[r2SCAN meta-GGA] Mg3Ni20B6 [Fm-3m]: D_calc = 7.60 g/cm3, E_compound − E_competing phases = -10 meV atom⁻¹, E_coh per atom = 4.96 eV per atom, D(E_F) = 0.46 per eV per atom
[HSE06 hybrid DFT] LaGeAsO6 [P312]: net magnetic moment μ = 0.00 Bohr magnetons per atom
[r2SCAN meta-GGA] ordered CsRb1.5K0.5TaO4 [R3]: incompressibility = 23 GPa
[HSE06 hybrid DFT] Mg3CdPo4 [P-3m1]: calculated direct gap E_g^dir = 0.57 eV
[r²SCAN+rVV10] LaO(O2) [C2/m] (remark: without LO-TO splitting): highest optical phonon frequency at Γ = 1231 cm-1
[first-order quasi-harmonic phonons in HSE06 (with r²SCAN's k-mesh correction)] B3 aluminum arsenide: vibrationally corrected HSE06 volume V at T = 300 K = 23.09 Å³ per atom, degree of cancellation of the positive part of the thermal expansion by negative-γ phonon modes at 300 K with the HSE06 hybrid functional = 26 % [observed: volume 22.67 Å³/atom (diffraction)]
[r2SCAN meta-GGA] Zr8Tc [R-3]: E_f = -0.09 eV per atom
[r2SCAN meta-GGA] RaInO3 [Pm-3m]: E_f = -1.95 eV per atom
[DFT (PBEsol)] La4Ti3O12 [R-3]: D_calc = 6.46 g/cm3
[HSE06 hybrid DFT] Ag2CdO4 [I41/amd]: κ_L along a at 300 K (HSE06, BTE) = 22.63 W m⁻¹ K⁻¹, HSE06 phonon thermal conductivity in the b direction at 300 K from Boltzmann transport theory = 22.63 W m⁻¹ K⁻¹, HSE06 lattice thermal conductivity κ_lat in the c direction at 300 K from the phonon Boltzmann equation = 2.52 W m⁻¹ K⁻¹, cutoff MFP giving half of the total lattice thermal conductivity at 300 K by the BTE with the HSE06 hybrid functional = 41.2 nm, isotopically pure mean κ_L at 300 K (HSE06, BTE) = 16.19 W m⁻¹ K⁻¹, 4-phonon scattering normalised by total scattering for heat-transporting modes at 300 K (phonon Boltzmann equation, HSE06 hybrid DFT) = 9.5 %
[r²SCAN+U] Mn2HF3 [P21/c]: cell volume per atom = 12.6 Å³ per atom
[r2SCAN meta-GGA] HfSnO4 [P21212]: calculated band gap = 3.79 eV
[r2SCAN meta-GGA] HgInO2 [R-3m], (0001) surface: surface energy = 0.30 J m-2
[r2SCAN meta-GGA] Hf2BiN [P63/mmc]: net magnetic moment μ = 0.00 Bohr magnetons per atom
[HSE06 hybrid DFT] AgCu2Sc3TeSe5 [P31m]: calculated band gap = 1.59 eV
[HSE06 hybrid DFT] ZnMnO3 [R3c]: calculated band gap = 2.21 eV
[r2SCAN meta-GGA] Rb2KAg9Au6 [P6/mmm]: line resistivity at 8 nm linewidth and 300 K (square cross-section, r2SCAN) = 15.3 uOhm cm
[r2SCAN meta-GGA] Cs2Au3Zn3 [R-3m], (01-18) surface: work function Φ = 2.67 eV
[r²SCAN+rVV10] BaZnSnAs [I4/mmm]: E_f = -0.71 eV per atom
[r2SCAN meta-GGA] ScHfPd6 [Fm-3m]: elastic shear modulus = 84 GPa, E = 218 GPa
[PBEsol+DMFT at 600 K with no U on the anions, paramagnetic, at long wavelengths] ramsdellite manganese dioxide, double counting: following, bands: pbesol, kelvin: 600, wavelength: 633: long-wavelength refractive index from DMFT = 2.87 [observed: MnO2 (phase not stated): refractive index 2.4]
[r2SCAN meta-GGA] ordered Mg0.5Zn0.5Te0.5Se0.5 [R3m]: ε_∞ (r2SCAN) = 5.83
[DFT (PBEsol)] Mg2Rh3Sb [R-3m], (11-20) surface: work function Φ = 4.41 eV
[r2SCAN meta-GGA] BaMg5As4 [P-3m1]: aa component of the lattice thermal conductivity tensor at 300 K (BTE with r2SCAN force constants) = 1.45 W m⁻¹ K⁻¹, κ_ph(300 K) parallel to b from the Peierls–Boltzmann equation at the r²SCAN level = 1.45 W m⁻¹ K⁻¹, κ_L along c at 300 K (r2SCAN-BTE) = 1.36 W m⁻¹ K⁻¹, phonon MFP at 50% of cumulative κ_L at 300 K from the Boltzmann transport equation with r2SCAN = 6.3 nm, average lattice thermal conductivity κ_L at 300 K without isotope scattering (Boltzmann transport equation, r2SCAN) = 1.44 W m⁻¹ K⁻¹, four-phonon scattering fraction for heat-carrying modes at 300 K from the Boltzmann transport equation with r2SCAN = 17.7 %
[r²SCAN with the coupling to phonons] TiNb2C3 [Immm]: γ (r2SCAN) = 7.42 mJ/(mol K²)
[r²SCAN+U] Ba3Mn7O10 [Pmmn]: E_f = -2.26 eV per atom
[a model fitted to full electron-phonon transport (PBEsol, on bands fitted to HSE06's)] AgCdZnAlTe4 [I-4], carriers: electrons: peak directionally averaged thermoelectric power factor for electrons, predicted by a model fit to full matrix elements = 8.7 μW/(cm K²)
[HSE06 hybrid DFT] Tl2HgS4 [I-4]: calculated direct gap E_g^dir = 1.12 eV
[r2SCAN meta-GGA] Al2WCl2 [I4/mmm]: cell volume per atom = 19.9 Å³ per atom
[Boltzmann equation in r²SCAN] TiNiSi [F-43m], temperature: 300, grain: 20: direction-averaged lattice contribution to the thermal conductivity at 300 K from Boltzmann transport theory at the r2SCAN level = 38.34 W m⁻¹ K⁻¹, lattice contribution to the thermal conductivity along the least conducting axis at 300 K, calculated by solving the BTE with the r²SCAN functional = 38.34 W m⁻¹ K⁻¹, max-to-min anisotropy ratio of the phonon thermal conductivity at 300 K from r²SCAN BTE calculations = 1.00, average phonon broadening relative to mode frequency at 300 K from the BTE with the r2SCAN functional = 0.30 %, coherence fraction κ_C/(κ_P + κ_C) at 300 K from r2SCAN BTE calculations = 0.00 %, direction-averaged κ_L (r2SCAN, 300 K, 20 nm grains) = 11.1 W m⁻¹ K⁻¹
[r2SCAN meta-GGA] CuAl2S4 [Fd-3m], (3 1 0) surface (remark: perhaps lowered by a distortion): surface energy = 0.50 J m-2
[r2SCAN meta-GGA] Ti2Co4BeSi [I41/amd]: net magnetic moment μ = 0.00 Bohr magnetons per atom